1. Al3Ga5Se5Te3 (#156): evGW0@r²SCAN calculated band gap 1.5 eV
2. Pt2Ga (P63/mmc): optB88-vdW (remark: doubtful: it includes the strain energy of another functional's geometry) E_form -0.4 eV per atom
3. CoNiPdSi6 (#156): DFT (LDA) calculated band gap 0.0 eV
4. AsLuO4 (#88): PET-OMat-S (machine-learned potential) V/N 11 Å³ per atom; vs measured: AsLuO4 (I41/amd): volume 12.53 Å³/atom (diffraction)
5. HfMn4Sc (#123): PET-OMat-S (machine-learned potential) elastic stiffness c44 60.52 GPa, ν_VRH 0.286, isotropic aggregate VP 4.947 km/s, vt (polycrystal) 2.709 km/s, Debye temperature from elastic constants 372.1 K
6. InNi4Pd (#187): DFT-PBEsol total magnetic moment per atom 0.1 μB/atom
7. double perovskite Br6Cs2NaY, +1.6% equibiaxial strain in (001): PBE0@PBE calculated band gap 6.4 eV
8. Al2Fe3Mn (#65), under 4 GPa: PBEsol+DMFT long-time d-shell moment in the paramagnet (maximum over sites) 1.892 Bohr magnetons, maximum instantaneous local moment of a d shell 2.566 Bohr magnetons, quasi-particle mass in units of the bare band mass 2.859
9. lime (CaO), uniaxially strained by -1.2% along [110]: r²SCAN+rVV10 calculated Eg^dir 4.487 eV; vs measured: unstrained CaO (NaCl structure, Fm-3m): smallest direct gap 6.88 eV (2 K, at X)
10. As5B6Sb (#8), +1% equibiaxial strain in (001): CHGNet 0.3.0 (machine-learned potential) V/N 15 Å³ per atom
11. Rn (P63/mmc): RS-DDH calculated band gap 8.1 eV
12. CGaV2 (#194), +1.2% equibiaxial strain in (10-10): HSEsol calculated band gap 0.0 eV
13. W5V3 (Cmmm): DFT (LDA) (remark: doubtful: it includes the strain energy of another functional's geometry) E_form -0.1 eV per atom
14. Fe3Mn2Tl4 (#164), under 12 GPa: PBEsol+SOC total magnetic moment per atom 1.5 μB/atom
15. Ru3Ti2Y (#123): DFT-PBEsol V/N 16 Å³ per atom
16. C4F4S3 (#2): HISS+SOC (remark: doubtful) electron effective mass 3.31 m_0
17. MgS2Zn (#115): vdW-DF3-opt2 V/N 21 Å³ per atom
18. C16H6Cl2N4 (#14): RS-DDH calculated band gap 2.9 eV
19. Al3Co2Pt (#123): DFT-r2SCAN elastic stiffness c33 265.0 GPa, elastic stiffness c44 120.2 GPa, ν_VRH 0.272, isotropic aggregate VP 6.249 km/s, vt (polycrystal) 3.495 km/s, Debye temperature from elastic constants 501.8 K
20. fcc Ar (Fm-3m): LDA+SOC (remark: doubtful: the result may owe much to the strain of another method's geometry) harmonic average of the effective mass of holes over crystal directions 3.444 m_0
21. C4SiTa2V (#156): PET-OMat-S (machine-learned potential) elastic stiffness c44 39.25 GPa, ν_VRH 0.365, isotropic aggregate VP 5.777 km/s, vt (polycrystal) 2.665 km/s, Debye temperature from elastic constants 383.7 K
22. infinite-layer LaNiO2, +2.4% strain along the [001] axis, no transverse cell relaxation: optPBE-vdW total magnetic moment per atom 0.0 μB/atom
23. Ga2NP (#38): r²SCAN+rVV10 V/N 17 Å³ per atom
24. Ag7LaO12 (#204): MS2 average DOS within approximately ±0.4 eV of the Fermi level 0.299 states/eV per atom